## MoReS3Te (space group P3m1)
revPBE results
density of states within about 0.2 eV of the Fermi level: 0.360 states/eV per atom

## InGaNAs (space group I212121)
GGA-PBE results
shear modulus (Hill average): 39.50 GPa
Young's modulus (Hill average): 102.1 GPa
Poisson's ratio (Hill average): 0.292
Vickers hardness (empirical estimate): 5.965 GPa
longitudinal speed of sound in a polycrystal: 4.795 km/s
transverse speed of sound in a polycrystal: 2.599 km/s

## Li4H4SeSO10 (space group P1), [100] axis strained uniaxially by -0.5%
GGA-PBEsol results
calculated smallest direct gap: 4.297 eV

## B2 RuAl (space group Pm-3m)
SevenNet-l3i5 (machine-learned potential) results
volume: 14 Å³ per atom
observed: volume 13.39 Å³/atom (diffraction)

## Li4YTaO6 (space group C2), [100] axis strained uniaxially by +2.4%
GW (G0W0@PBE) results
calculated smallest direct gap: 5.939 eV

## Mo4IrPt2Ag (space group Pmm2), +1.5% isotropic strain within the (001) plane
r²SCAN results
lattice constant a: 2.784 Å
lattice constant b: 4.557 Å
lattice constant c: 9.816 Å
density: 14.32 g/cm³
mean distance to the nearest neighbour: 2.764 Å
shortest distance from Ir to its first shell of neighbours: 2.742 Å

## TiCo (space group P-6m2)
GGA-PBEsol results
density of states within about 0.2 eV of the Fermi level: 1.358 states/eV per atom
mean Fermi velocity: 2.236 10⁵ m/s

## Co3Ni5B4 (space group Amm2), (001)-plane biaxial strain: -3%, cell clamped out of plane
GGA-PBE results
remark: doubtful
shortest distance from B to its first shell of neighbours: 1.929 Å

## TiV (space group I41/amd)
DFT-LDA results
density of states within about 0.2 eV of the Fermi level: 1.976 states/eV per atom

## NdNi2Ga (space group Pnma)
GGA-PBE results
remark: 4f levels left out
calculated gap between filled and empty bands at the mesh's k-points, which can be wider than the band gap (0 if under 0.1 eV): 0.00 eV

## GdPd2P2 (space group I4/mmm)
r²SCAN results
lowest optical phonon at the zone centre (negative if imaginary): 56.84 cm⁻¹

## pyrolusite (manganese dioxide), -0.5% isotropic strain within the (001) plane
GGA-PBEsol results
strain normal to the (001) plane: 0.368 %

## ZnTe (zinc telluride) (space group F-43m), uniaxial [110] strain of -4.5%, laterally clamped
GGA-PBE results
calculated band gap: 1.1 eV
observed: unstrained ZnTe (F-43m): band gap 2.28 eV (298 K)

## CuGaO2 (copper gallium oxide) (space group Cmc21), +1.5% isotropic strain within the (010) plane
rev-vdW-DF2 results
lattice constant a: 3.250 Å
lattice constant b: 5.764 Å
lattice constant c: 10.15 Å
density: 5.776 g/cm³
mean distance to the nearest neighbour: 1.894 Å
shortest distance from O to its first shell of neighbours: 1.841 Å
observed: unstrained CuGaO2 (R-3m): density 6.034 g/cm³ (X-ray)

## ordered SnS0.5Se1.5 (space group P-3m1), [1-100] axis strained uniaxially by -1%
PBE+D3(BJ) results
hole mass (harmonic mean over directions): 0.776 m_e
energy relative to the unstrained cell: 0.743 meV/atom
uniaxial stress, positive in tension: -0.957 GPa

## PdNiAuAg (space group Cm)
r²SCAN results
net moment: 0.2 μB per atom